{"compound": "GaMg₂AgTe₄", "space_group": "I4̄2m", "method": "HSE", "calculated band gap Eg [eV]": 2.13}
{"compound": "Zn3In2Se6", "space_group": "R3", "method": "Boltzmann equation in r2SCAN", "relative coherence contribution to the lattice thermal conductivity at 300 K (BTE, r2SCAN) [%]": 2.12, "ratio of maximum to minimum directional lattice thermal conductivity at 300 K from the Boltzmann transport equation with the r2SCAN functional": 1.05, "300 K lattice thermal conductivity (LTC) in the lowest-κ direction from r2SCAN Boltzmann transport calculations [W m⁻¹ K⁻¹]": 4.18, "r2SCAN BTE mode-averaged phonon linewidth normalized by frequency at 300 K [%]": 1.39, "orientation-averaged phonon thermal conductivity at 300 K from r²SCAN Boltzmann transport calculations [W m⁻¹ K⁻¹]": 4.24}
{"compound": "AlZnON", "space_group": "Pmc2₁", "method": "PBEsol, with the gap widened to HSE06's", "electronic part of the relative permittivity after widening the bandgap to that of HSE06": 4.0, "total (electronic + ionic) dielectric constant with the gap shifted to that of HSE06": 9.0}
{"compound": "PbBi2S4", "space_group": "Pnma", "method": "HSE", "calculated direct band gap [eV]": 1.64}
{"compound": "X2-Y₂SiO₅", "space_group": "C2/c", "method": "r²SCAN", "lattice thermal conductivity along the a axis at 300 K from the Boltzmann transport equation with r2SCAN [W m⁻¹ K⁻¹]": 3.72, "component of the lattice thermal conductivity tensor along b at 300 K (DFT-r2SCAN, BTE) [W m⁻¹ K⁻¹]": 3.94, "lattice thermal conductivity along the c axis at 300 K (BTE, r2SCAN) [W m⁻¹ K⁻¹]": 3.63, "phonon mean free path at which the normalized cumulative κL reaches 0.5 (BTE with r2SCAN, T = 300 K) [nm]": 27.7, "average LTC at 300 K excluding isotope scattering, from r2SCAN Boltzmann transport calculations [W m⁻¹ K⁻¹]": 3.76, "four-phonon scattering fraction for heat-carrying modes at 300 K from the Boltzmann transport equation with r2SCAN [%]": 7.0, "measured": "thermal conductivity = 1.95 W/(m K) (polycrystal, 295 K, hot disk), thermal conductivity = 4.4 W/(m K) (monoclinic C2/c, single crystal, 303 K, undoped)"}
{"compound": "VO", "space_group": "Pmmn", "method": "Boltzmann equation in r2SCAN+U", "remark": "without scattering by spins", "lattice thermal conductivity anisotropy κ_max/κ_min at 300 K (r2SCAN+U, BTE)": 1.32, "κ_lat along the lowest-conductivity axis (T = 300 K, BTE, r²SCAN+U) [W m⁻¹ K⁻¹]": 55.59, "orientation-averaged phonon thermal conductivity at T = 300 K from r²SCAN+U Boltzmann transport calculations [W m⁻¹ K⁻¹]": 63.84}
{"compound": "OsLa₆NaI₁₂", "space_group": "R3̄", "method": "HSE", "atomic volume [Å³/atom]": 43.8, "measured": "volume = 42.39 Å³/atom (diffraction)"}
{"compound": "perovskite ZrCaS₃", "space_group": "Pnma", "method": "Boltzmann equation in r2SCAN+rVV10", "relative coherence contribution to the lattice thermal conductivity at 300 K (BTE, r2SCAN) [%]": 16.34, "ratio of maximum to minimum directional lattice thermal conductivity at 300 K from the Boltzmann transport equation with the r2SCAN functional": 1.11, "300 K lattice thermal conductivity (LTC) in the lowest-κ direction from r2SCAN Boltzmann transport calculations [W m⁻¹ K⁻¹]": 2.17, "r2SCAN BTE mode-averaged phonon linewidth normalized by frequency at 300 K [%]": 2.93, "average lattice thermal conductivity at 300 K (r2SCAN+rVV10) [W m⁻¹ K⁻¹]": 2.3}
{"compound": "BeCu₂GeTe₄", "space_group": "I4̄2m", "method": "r²SCAN", "density [g/cm3]": 5.81, "E_compound − E_competing phases [meV atom⁻¹]": 31, "atomisation energy per atom [eV/atom]": 3.25}
{"compound": "AlNb₄C₃ MAX phase", "system": "(101̄0) facet", "method": "r²SCAN", "vacuum work function [eV]": 3.88}
{"compound": "Ru₃Cr", "space_group": "P6₃/mmc", "method": "r²SCAN", "bulk elastic modulus [GPa]": 242}
{"compound": "NaSrVF6", "space_group": "P212121", "method": "r2SCAN+U", "atomic volume [Å³/atom]": 14.4}
{"compound": "Ga₃Co", "space_group": "P4₂/mnm", "system": "(212) facet, spin-restricted", "method": "r²SCAN", "surface formation energy [J/m²]": 1.19}
{"compound": "TiSc₂N₃", "space_group": "I4/mmm", "method": "r2SCAN, for the best-conducting or the mean polarisation", "lowest plasmon energy (best-conducting or mean polarization) [eV]": 1.58}
{"compound": "BiAs3Te6", "space_group": "R3m", "system": "(10-14) surface", "method": "r2SCAN+rVV10", "surface formation energy [J/m²]": 0.36}
{"compound": "SnZnRb₂Te₄", "space_group": "I4̄2m", "method": "strained cells' stresses (r2SCAN+rVV10)", "longitudinal elastic constant supplied to AMSET [GPa]": 39}